Calculated properties

When orthorhombic Pb2CSn (Ama2, No. 40) (+1.5% biaxial strain in the (001) plane) is calculated with WC, the calculated VBM–CBM gap is 0.00 eV.
We ran DFT (PBEsol) on tetragonal Mg4Au3 (I4/mmm, No. 139) (+2.4% biaxial strain in the (110) plane) and found that its calculated VBM–CBM gap is 0.00 eV.
When monoclinic C24H16 (P21, No. 4) is calculated with r²SCAN+D3(BJ) (remark: doubtful: the cell isn't fully relaxed), the calculated VBM–CBM gap is 1.16 eV. As measured, C24H16 (P21) has an optical gap of 2.21 eV (film, UV-vis absorption onset).
We ran DFT (PBEsol) on rhombohedral Ca6Eu (R-3, No. 148) (-1.2% biaxial strain in the (0001) plane) and found that its calculated VBM–CBM gap is 0.00 eV.
When spinel CdIn2O4 (Fd-3m) is calculated with GLLB-SC, the calculated VBM–CBM gap is 2.78 eV.
When orthorhombic C2N2Te3 (Pnma, No. 62) (at 0.5 GPa) is calculated with evGW0@PBEsol, the calculated VBM–CBM gap is 2.90 eV.
We ran HSE06+D3(BJ) on triclinic C9H4Cl3IO (P-1, No. 2) (at 3 GPa) and found that its calculated VBM–CBM gap is 4.11 eV.
We ran B1WC on orthorhombic InAgTe2 (Pmc21, No. 26) and found that its calculated VBM–CBM gap is 0.75 eV. Experimentally, InAgTe2 (I-42d) has a band gap of 1.0 eV (bulk).
We ran r²SCANh on rhombohedral C4F6 (R-3m, No. 166) (at 1.5 GPa) and found that its calculated VBM–CBM gap is 7.29 eV.
We ran BLYP on orthorhombic Ag3PdLa4 (Pmm2, No. 25) and found that its calculated VBM–CBM gap is 0.00 eV.
We ran DFT (PBEsol) on monoclinic MoSr3O6 (C2/m, No. 12) (at 20 GPa) and found that its calculated VBM–CBM gap is 2.29 eV.
When monoclinic MgCu2GeS2Se2 (C2, No. 5) is calculated with HSE06 hybrid DFT, the calculated VBM–CBM gap is 1.71 eV.
We ran TM on orthorhombic B4PBiSb2 (Pmm2, No. 25) and found that its calculated VBM–CBM gap is 0.00 eV.
When tetragonal SnSr2O4 (P42/ncm, No. 138) (+1.2% biaxial strain in the (001) plane) is calculated with OFR2, the calculated VBM–CBM gap is 2.90 eV. When unstrained SnSr2O4 (Cmce) is measured, the optical gap is 4.6 eV (roughly, at an unstated temperature, by optical absorption).
We ran HSE06 hybrid DFT on rhombohedral PtCdLa2O6 (R-3, No. 148) (+2.4% uniaxial strain along [1-100], other dimensions held) and found that its calculated VBM–CBM gap is 3.34 eV.
We ran WC on ScInGaAlS6 (R3) and found that its calculated VBM–CBM gap is 1.50 eV.
When monoclinic Al3Ga2P5 (Cm, No. 8) is calculated with rSCAN, the calculated VBM–CBM gap is 1.93 eV.
We ran r²SCAN+D3(BJ) on TiVPtSe6 (Cm) and found that its calculated VBM–CBM gap is 0.00 eV.
We ran HSE06 hybrid DFT on rhombohedral CrNb2Ti2N5 (R-3m, No. 166) (R-3m order with 14% unlike pairs) and found that its calculated VBM–CBM gap is 0.00 eV.
We ran SG4 on SiSn (P-3m1) (remark: doubtful) and found that its calculated VBM–CBM gap is 0.17 eV.
We ran HSEsol on monoclinic BiSr5PO2 (Cm, No. 8) (on the lattice of Ba5BiPO2) and found that its calculated VBM–CBM gap is 1.10 eV.
When cubic MoK3Se4 (I-43m, No. 217) is calculated with r2SCAN meta-GGA, the calculated VBM–CBM gap is 0.00 eV.
When monoclinic Pb3S2Se (C2/c, No. 15) is calculated with GAM, the calculated VBM–CBM gap is 0.86 eV.
When TiPt3 (Pmmn) (on the lattice of TiNi3) is calculated with r2SCAN meta-GGA, the calculated VBM–CBM gap is 0.00 eV.